Computed values

1. orthorhombic Ta2O5 (Pbam), V_O⁰ (site 3 of 3), 28 atoms per supercell: PBE0@PBE calculated widest gap near the Fermi level 3.041 eV, calculated gap between filled and empty levels 2.670 eV; vs observed: undoped Ta2O5 (phase not stated): band gap = 3.9 eV
2. SnGeO4 (P21212), (010) surface, 5.1 Å film: PBE ionization energy 7.40 eV
3. α-MoCl3, V_Mo⁰, Cl-rich environment, 32 atoms per supercell: rVV10 formation energy -2.39 eV
4. orthorhombic Fe5PtNi4 (Pmmm), Co_Ni (next to 8 Fe, 3 Ni and 1 Pt), 25% Co substitution: PBE density of states within about 0.4 eV of the Fermi level 0.887 states/eV per atom, spin polarisation near the Fermi level -46.16 %, net spin moment of the cell 17.21 μB, largest spin moment on one atom 2.759 μB
5. GaP (P3m1), Te substituting for P, 1 in 18: MACE-MPA-0 (machine-learned potential) substitution energy 0.36 eV
6. FeB-type TiSi (010) (Pnma), 5.5 Å thick layer: PBE work function 4.12 eV
7. trigonal MgZn3O4 (11-20) (P3m1), 4.9 Å thick layer: PBEsol+D3(BJ) ionization energy 5.91 eV
8. Y2GeI2 (R-3m): rVV10 (remark: doubtful: the gap is so narrow that the bands may be crossed or inverted) calculated band gap 0.08 eV
9. rhombohedral ScFeCl6 (R3), nanosheet, layer count 2: rev-vdW-DF2 electron affinity 6.90 eV
10. diamond-cubic Ge (Fd-3m): GFN1-xTB (tight binding) volume 24.4 Å³/atom; vs observed: volume = 22.63 Å³/atom (298 K, diffraction)
11. rucklidgeite (PbBi2Te4), nanosheet, layer count 2: LDA (VWN) calculated band gap 0.62 eV; vs observed: PbBi2Te4 (R-3m): band gap = 0.23 eV (an indirect gap, at 17 K, by angle-resolved photoemission, on a single crystal)
12. orthorhombic IrNiGeSi (100) (Pmn21), 5.3 Å thick layer: WC density of states within about 0.2 eV of the Fermi level 0.497 states/eV per atom
13. rhombohedral ScSbSe2Te (R3m), nanosheet, 1-layer: HSE06 calculated band gap 1.67 eV
14. triclinic YSc2GaN4 (P1): HSEsol calculated band gap 1.63 eV
15. trigonal MgCdZnO3 (11-20) (P3m1), 4.7 Å thick layer: SevenNet-0 (machine-learned potential) surface energy 1.19 J/m2
16. BaCl2 (P-62m), (10-10) surface, 20.7 Å film: PBEsol surface energy 0.29 J/m2
17. monoclinic Pt6STe5 (010) (Cm), 5.8 Å thick layer: PET-MAD-S 1.6 (machine-learned potential) surface energy 1.02 J/m2
18. trigonal SrCd2As2 (P-3m1), Cu_i⁰, +1.2% biaxial strain in the (0001) plane of the ordered structure, 30-atom supercell: PBEsol largest shift of a host atom 0.218 Å
19. monoclinic BiS2 (001) (C2/m), 4.4 Å thick layer: PBE0@PBE calculated band gap 2.94 eV; vs observed: BiS2 (monoclinic high-pressure phase, C2/m): band gap = 1.1 eV (powder, UV-Vis-NIR spectroscopy)
20. trigonal AgGaSeTe (P3m1): PET-OMAD-S (machine-learned potential) shear modulus (Hill average) 13.16 GPa, Young's modulus (Hill average) 37.04 GPa, elastic constant C11 80.64 GPa, elastic constant C12 56.59 GPa, elastic constant C13 55.34 GPa, elastic constant C33 104.0 GPa
21. FeAsS (P21/c), (001) surface, 10.5 Å film: LDA (remark: doubtful) surface energy 1.49 J/m2
22. α-Ti (P63/mmc), (0001) surface, 9.2 Å film: PBE (remark: doubtful: it includes the strain energy of another functional's geometry) surface energy 2.00 J/m2; vs observed: Ti (P63/mmc): mean surface energy = 1.7 J/m²
23. Al3P2As, film with its surfaces parallel to the (100) planes, parent-cubic {110} orientation, with a thickness of about 8 Å: optB86b-vdW electron affinity 4.48 eV
24. tetragonal Ba2BiNbO6 (I4/m): TPSS (remark: doubtful: it includes the strain energy of another functional's geometry) formation energy -2.54 eV/atom